DFT results

L12 TaCo3, Bi_Ta, 1 in 8 by rev-vdW-DF2 -> density of states within about 0.4 eV of the Fermi level 1.127 states/eV per atom
BiInTe3 (P-1), Bi_Te (q = 0) (next to 3 Bi), 30-atom cell, from the pure elements by rVV10 (remark: doubtful) -> formation energy 0.73 eV
MgSc5Pt4(101) (P4/mmm), 9.8 Å film by mBEEF -> density of states within about 0.2 eV of the Fermi level 0.751 states/eV per atom
NbCu2(11-20) (P6/mmm), 8.5 Å film by optB86b-vdW (remark: doubtful: it includes the strain energy of another functional's geometry) -> surface energy 2.46 J/m²
Sc5MnCu4 (P4/mmm) by MACE-MPA-0 (machine-learned potential) -> bulk modulus 67 GPa
Fe2CoGe (P4/mmm) by vdW-DF2 -> density of states within about 0.4 eV of the Fermi level 1.049 states/eV per atom, spin polarisation near the Fermi level -43.53 %, largest spin moment on one atom 2.127 μB
MgCd2SSe2 (P3m1) by HSE06 hybrid DFT -> calculated band gap 1.11 eV
Ba2V3O9 (P21) by HSE06 hybrid DFT (remark: doubtful) -> calculated widest gap near the Fermi level 2.884 eV
In7P2As2Sb3 (I-4m2), S substituting for Sb (site 1 of 2), 1 in 6 by DFT-LDA (remark: doubtful: it includes the strain energy of another functional's geometry) -> substitution energy -0.43 eV
K3Ag3Os3I2Cl16 (P1), close pair by MS1 -> net spin moment of the cell 6 μB, largest spin moment on one atom 1.362 μB
Sn4BiTe5 (I4/m) by PET-MAD-S 1.6 (machine-learned potential) -> bulk modulus 39 GPa
TaRh2 (Pnma), (001) surface, 12.3 Å film by r2SCAN meta-GGA -> surface energy 2.42 J/m²
Y2Ni2Sn(010) (Immm), 11.1 Å film by v2-sregTM -> work function 3.92 eV
YbCd2Sb2 (P-3m1) by r2SCAN meta-GGA -> lattice constant a 4.665 Å, lattice constant c 7.544 Å [measured: a = 4.651 Å (single crystal, single-crystal X-ray diffraction)]
MgHN (Ama2), (110) surface, 3.5 Å film by r2SCAN meta-GGA -> calculated band gap 2.40 eV
Ba3Ta2TiO9 (P-3m1), v_Ta (q = 0), 45-atom cell, from the pure elements by r2SCAN meta-GGA -> formation energy 1.25 eV
IrB, thin film exposing the (11-20) face, about 14 Å thick, with Ni for the outermost Ir by HSE06 hybrid DFT -> work function 5.37 eV
HgZn2Te3(100) (I-4m2), 6.6 Å film by HSE06 hybrid DFT -> surface energy 0.24 J/m²
Ag2HgGeSe2Te2(110) (Fmm2), 9.2 Å film by DFT-LDA -> ionization potential 5.42 eV
Sc2PdSi2 (P4/mbm), (100) surface, 12.6 Å film by TM -> work function 3.64 eV
Fr2KAlCl6(110) (Fm-3m), 11.2 Å film by N12-SX -> calculated smallest direct gap 5.165 eV
LiC2HO2(010) (P-1), 14.1 Å film by r2SCAN meta-GGA -> distance between the film's outermost nuclei 12.46 Å, shortest distance between two atoms 1.084 Å
Mg2Sc3Ni2 (Cmmm) by r2SCAN meta-GGA -> net magnetic moment 0.08 μB per atom
InGa2AlAs4 (Pmm2), Al_In (q = 0), 32-atom cell by DFT (PBEsol) -> calculated widest gap near the Fermi level 0.502 eV, calculated gap between filled and empty levels 0.502 eV